Compound; Symmetry; System; Theory; Remark; Result; measured
CaPbF4; R-3m, no. 166; (0001) biaxial strain, ε = +1%; HSE06@PBE; -; theoretical direct gap E_g,dir 6.235 eV; -
wurtzite indium(III) phosphide; -; -; r2SCAN+D3(BJ); -; electron effective mass 0.07 mₑ; InP (P63mc): electron mass = 0.078 m_e (nanostructure, along c, magneto-photoluminescence up to 29 T)
Li2TaNbO6; C2, no. 5; uniaxial strain ∥ [010]: +1%; DFT (PBEsol); -; "orientationally averaged effective hole mass (harmonic average) 1.415 mₑ; E_strained − E_unstrained 0.456 meV atom⁻¹; uniaxial stress (+ tensile, − compressive) 1.628 GPa"; -
InAlO3; C2/m; -; DFT (PBEsol); -; ΔH_f -2.29 eV per atom; -
Ba2FeNbO6 (BFN); P4/mmm, no. 123; -; DFT (PBE); -; "lattice parameter a 4.040 Å; lattice constant c 8.472 Å; D_calc 6.238 g cm⁻³; ⟨d_NN⟩ 2.163 Å; d_min(Nb–first shell) 1.972 Å; longest Nb bond length in the first coordination shell 2.020 Å"; -
TaS4; P4/mcc; -; DFT (PBE); -; "D_calc 5.357 g cm⁻³; ⟨d_NN⟩ 2.292 Å; lattice parameter a 5.562 Å; lattice constant c 6.195 Å; mean bond length between the S site and its 5 nearest neighbours 2.625 Å"; -
Hf3Co3Ge2Si; P-6, no. 174; -; RPBE; doubtful: it includes the strain energy of another functional's geometry; ΔH_f -0.62 eV per atom; -
BiSb3Se4Te2; -; nanosheet, biaxial in-plane strain ε = -0.8%; HSE06@PBE; -; theoretical band gap 1.33 eV; -
BAs; P63/mmc; +3% uniaxial strain along [11-20]; rev-vdW-DF2; -; "lattice parameter a 3.396 Å; D_calc 3.770 g cm⁻³; ⟨d_NN⟩ 1.960 Å; d_min(As–first shell) 1.960 Å; longest As bond length in the first coordination shell 1.990 Å; mean lateral strain ε_lat -0.482 %"; unstrained BAs (zincblende, F-43m): density = 5.22 g/cm³ (300 K)
AgCuS (silver copper sulfide); Cmcm, no. 63; uniaxial strain ∥ [100]: +1.2%; DFT (r2SCAN); -; "lattice parameter a 3.984 Å; cell length b 6.715 Å; lattice constant c 8.221 Å; D_calc 6.145 g cm⁻³; ⟨d_NN⟩ 2.319 Å; d_min(Cu–first shell) 2.260 Å"; "AgCuS (Cmcm): a = 4.06, b = 6.66, c = 7.99 Å (diffraction, on the paper's own axes); unstrained AgCuS (stromeyerite, Cmcm): density = 6.33 g/cm³ (calculated from X-ray cell)"
HfSnSi2O8; I-4m2, no. 119; uniaxial strain ∥ [001]: -1.5%; DFT (PBEsol); -; "lattice parameter a 6.595 Å; lattice constant c 5.934 Å; D_calc 6.194 g cm⁻³; ⟨d_NN⟩ 1.718 Å; d_min(Sn–first shell) 2.116 Å; longest Sn bond length in the first coordination shell 2.243 Å"; -
ScGe2SbTe5; P3m1; at 0.5 GPa; hybrid DFT (HSE06); doubtful: the step to a band edge, which was taken from another method's bands, may not hold here; theoretical direct gap E_g,dir 0.601 eV; -
InSc3O6; R-3, no. 148; -; DFT (PBEsol); -; ΔH_f -3.12 eV per atom; -
MgZnSSe; R3m; on the lattice of MgCdSSe; hybrid DFT (HSE06); -; theoretical direct gap E_g,dir 1.953 eV; -
CsCl-type ZnAg; -; -; SevenNet-0 (machine-learned potential); -; "C11 83.59 GPa; C12 90.00 GPa; C44 18.91 GPa"; C11 = 101.9 GPa (ultrasonic pulse-echo data of Matsuo 1980), C44 = 54.8 GPa (ultrasonic pulse-echo data of Matsuo 1980)
LaB6 (lanthanum hexaboride); Pm-3m, no. 221; -; DFT (PBE); -; ΔH_f -0.54 eV per atom; formation enthalpy = -0.5928 eV/atom (298 K, solution calorimetry in Pt)
rock-salt GaN; Fm-3m; -; PBE+D3; -; "modulus of rigidity (Hill average) 149.9 GPa; modulus of elasticity (Hill average) 365.6 GPa; relative energy vs. the wurtzite polymorph 449.9 meV atom⁻¹; VRH Poisson's ratio 0.219; aggregate compressional wave velocity V_P 7.612 km s⁻¹"; "GaN (P63mc): Young's modulus = 308 GPa (single crystal), Poisson's ratio = 0.18 (single crystal, 298 K), longitudinal speed of sound = 7.8 km/s (from the single-crystal elastic constants); GaN (wurtzite, P63mc): shear modulus = 121 GPa (single crystal, indentation)"
InScO3; C2/m, no. 12; -; DFT (PBE); -; orientationally averaged effective hole mass (harmonic average) 2.734 mₑ; -
Si4GeC3; P-43m, no. 215; uniaxial strain ∥ [111]: +1%; SevenNet-l3i5 (machine-learned potential); -; V/N 13.0 A^3/atom; -
BaSc2ZrO6; P4/mmm, no. 123; -; HSE03; -; theoretical direct gap E_g,dir 2.377 eV; -
LaScB2O6; R-3, no. 148; uniaxial strain ∥ [11-20]: -1.5%; vdW-DF-C09; -; "E_strained − E_unstrained 0.940 meV atom⁻¹; uniaxial stress (+ tensile, − compressive) -2.087 GPa"; -
InSe (indium monoselenide); -; nanosheet, biaxial in-plane strain ε = -1%; hybrid DFT (HSE06); -; ionization energy 6.50 eV; -
MoTaS2Se2; P-6m2, no. 187; [11-20]–[1-100] shear strain: +4.5%; PBE+D3(BJ); -; "⟨d_NN⟩ 2.480 Å; d_min(Mo–first shell) 2.513 Å; longest Mo bond length in the first coordination shell 2.545 Å"; -
Ga6PAs5; P3m1, no. 156; -; MACE-MPA-0 (machine-learned potential); -; lowest zone-center optical phonon frequency (negative if imaginary) 37.16 cm⁻¹; -
MnCo4Ni3; P-4m2, no. 115; uniaxial strain ∥ [001]: +2%; DFT (PBEsol); -; mean lateral strain ε_lat -0.709 %; -
CdI2 (cadmium(II) iodide); -; nanosheet, biaxial in-plane strain ε = +2.25%; DFT (PBEsol); -; "E_strained − E_unstrained 5.599 meV atom⁻¹; mean in-plane 2D stress (positive = tensile) 0.743 N/m"; -
GeSi7; R3m, no. 160; -; LAK; -; electron effective mass 0.28 mₑ; -
RbSrBr2I; P4/mmm; -; PBE+D3(BJ); doubtful; orientationally averaged effective hole mass (harmonic average) 1.493 mₑ; -
Sn3PbS2Se2; -; sheet, +1.5% biaxial strain in its plane; DFT (PBEsol); doubtful; EA 3.19 eV; -
In8SeSTe6; Cmm2, no. 35; uniaxial strain ∥ [010]: +1.5%; DFT (LDA); doubtful: the gap is so narrow that the bands may be crossed or inverted; theoretical band gap 0.03 eV; -
HfW2TiSi4; Pm, no. 6; (001) biaxial strain, ε = -0.5%; DFT (PBEsol); -; "density of states within about 0.2 eV of the Fermi energy 0.361 states/eV per atom; E_strained − E_unstrained 0.920 meV atom⁻¹; average of the two in-plane principal stresses (tension taken as positive) -1.683 GPa"; -
NbAs (niobium arsenide); I4_1md, no. 109; lattice parameters set to NbP values; DFT (PBEsol); without LO-TO splitting; top zone-centre optical mode 314 cm⁻¹; unstrained NbAs (non-centrosymmetric body-centred tetragonal (NbAs type), I41md): highest zone-centre phonon = 268.2 cm⁻¹ (single crystal, 300 K, polarized micro-Raman)